With r2SCAN meta-GGA, we obtain for Ca₃P₂Rh₂ (space group Pbcm) a minimum site-exchange energy of two unlike atoms of 2.15 eV.
Calculations on PbSb2O6-type manganese(II) antimonate with r2SCAN meta-GGA yield a total magnetic moment per atom of 0.00 μB/atom. In the lab, it shows a saturation moment per atom of 0.5444 μB (powder, in a saturating field, 2.4 K, pulsed-field magnetisation up to 25 T).
With an optimally tuned hybrid with spin-orbit coupling, we obtain for YInSe2 (space group R-3m) a computed bandgap of 1.40 eV.
Calculations on Hf₈N₂O (space group C2/m) with r2SCAN+rVV10 yield a total magnetic moment per atom of 0.00 μB/atom.
With r2SCAN meta-GGA, we obtain for the (310) surface of La2HgO2S2 (space group C2/m) a specific surface energy of 0.60 J/m².
With r2SCAN meta-GGA, we obtain for CoAs₂ (cobalt diarsenide) (space group P2₁/c) a total magnetic moment per atom of 0.00 μB/atom.
Calculations on AlGaRaSe₄ (space group P4/nbm) with r2SCAN+rVV10 yield a minimum CB to CB+1 separation ΔE_min around the CBM of 1.64 eV, an electron effective mass in the lightest direction of 0.25 m_e, a m*e along the heaviest axis of 0.43 m_e, an abs(Ec↑ − Ec↓) of 0.00 eV, a splitting between the lowest and next conduction bands at the conduction band minimum of 1.85 eV and a closest approach in energy of the top valence band to the next lower band around the VBM of 0.00 eV.
With r2SCAN+rVV10, we obtain for SbSc₅Te₄ (space group I4/m) (face: (0 0 1)) a minimum surface energy among terminations of the (001) plane of 0.56 J/m².
Calculations on ordered In₀.₁₂₅Ga₀.₈₇₅N (space group Cm) with HSE06 hybrid DFT yield a computed energy gap including spin-orbit interaction of 2.66 eV.
With r2SCAN meta-GGA, we obtain for an isolated Ni impurity in C₃TaTi₂ (space group Pnma) an E_sol(Ni) of 1.84 eV, a nickel solution energy E_sol at saturation of 2.12 eV and a lattice volume change per dissolved nickel atom of 7.2 Å3.
Calculations on NbPdSi (0 0 1) (space group Pnma) with r2SCAN meta-GGA yield a specific surface energy of 2.37 J/m².
With r2SCAN+rVV10, we obtain for CdCsSe₃Y (0 1 0) (space group Cmcm) a semi-local DFT electron affinity (EA) of 0.72 eV and an ionization potential (semilocal DFT) of 3.31 eV.
With r2SCAN+U, we obtain for Zn4Cr3P8O28Te (space group P1) a K0 of 59 GPa.
With r2SCAN+U, we obtain for Cu₈Ir₈LiO₄₈Sr₁₅ (space group P1) a maximum local magnetic moment of 1.09 Bohr magnetons, a μ_0M_s of 0.00 T, an absolute value of the spin polarization at EF of 7 % and a magnetic energy difference ΔE = E_other − EFM (lowest-energy other order) of -36 meV per magnetic atom.
With r2SCAN meta-GGA, we obtain for RuTa₂ (space group I4/mmm) (face: (0 0 1)) a minimum surface energy among terminations of the (001) plane of 2.41 J/m².
With r2SCAN meta-GGA, we obtain for cubic Laves phase Cu₂Mg (3 1 1) a specific surface energy of 1.40 J/m².